Within Tersoff (force field), ordered Ge0.25Si0.75 (space group #156) (remark: without LO-TO splitting) is found to have a top zone-centre optical mode of 518 1/cm. Experimentally, Ge0.25Si0.75 (diamond-type random alloy, Fd-3m) has a highest zone-centre phonon of 502 cm⁻¹ (film, 300 K, Raman scattering). ordered W0.5Mo0.5O3 (space group #4) was studied in PET-MAD-S 1.6 (machine-learned potential) (remark: doubtful: this method may have relaxed the cell to another structure than the given one), where its min. optical phonon freq. at Γ (imag. as negative) equals 71.04 1/cm. BaPbTi2O6 (space group #25) was studied in DFT-HSE06, where its computed minimum direct band gap equals 3.458 eV. Within r2SCAN+D3(BJ), Se (space group P3121) (-2.25% biaxial strain in the (0001) plane) (remark: doubtful: it relaxed to a cell whose proportions differ from the given one's by over 8%) is found to have a volume per atom of 26 A^3/atom. In the lab, unstrained Se (P3121) shows a volume of 26.10 Å³/atom (diffraction). Within DFT-PBE, MgBi2SnO6 (space group Cm) is found to have an average of the 5 shortest interatomic distances from the Mg site of 2.095 Å. MoAl2 (space group #141) (at 4 gigapascals) was studied in PW91 (remark: doubtful: the average over energy may be far from the value at the Fermi level itself, and can even change the other way), where its electronic density of states near the Fermi level (within about 0.4 eV) equals 0.765 states/eV per atom. Within SevenNet-l3i5 (machine-learned potential), ordered Mg0.375Zn0.625O (space group #156) (P3m1 ordering, 25% unlike pairs) is found to have an energy difference ΔE with respect to the P3m1 arrangement having 38% dissimilar-atom pairs of 1.841 meV/atom. ordered PdGe0.5Si0.5 (space group #11) was studied in PET-OMat-S (machine-learned potential) (remark: without LO-TO splitting), where its top zone-centre optical mode equals 334 1/cm. In2AlN3 (space group #44) was studied in DFT-PBE, where its volume per atom equals 14 A^3/atom. Within revPBE, AlSbO3 (space group #221) is found to have a volume per atom of 11 A^3/atom. Within DFT (LDA), LaLu3S4 (space group #221) is found to have a computed band gap Eg of 0.0 eV. Within GFN1-xTB (tight binding), ordered Si0.5Sn0.5 (space group #51) (-3.6% biaxial strain parallel to (100), zero out-of-plane strain) is found to have an E_strained − E_unstrained of 38.70 meV/atom and an average in-plane stress (σxx + σyy)/2 (tensile > 0) of -6.822 GPa.